Simulation summary

Compound & Symmetry & Theory & Remark & Result & lab value \\
\hline
MnHoO3 & P6_3cm & RPBE & - & cell parameter a 6.197 Å; c-axis lattice parameter 11.555 Å & a = 6.142, c = 11.42 Å (hexagonal) \\
tetragonal KN3 & - & DFT (PBE) & - & high-frequency dielectric constant 2.47 & electronic permittivity 2.3 \\
SnZr2C MAX phase & P6_3/mmc & vdW-DF2 & - & polycrystalline shear modulus G 68.4 GPa; tensile modulus (isotropic) 170 GPa; isotropic Poisson ratio ν 0.243; elastic stiffness c11 197 GPa; elastic stiffness c12 63.2 GPa; elastic stiffness c13 67.6 GPa & Young's modulus 178 GPa \\
PtSe2 & P-3m1 & HSE06 hybrid DFT & it relaxed far from the starting structure & ω_max(Γ) with LO-TO splitting 243 cm⁻¹ & - \\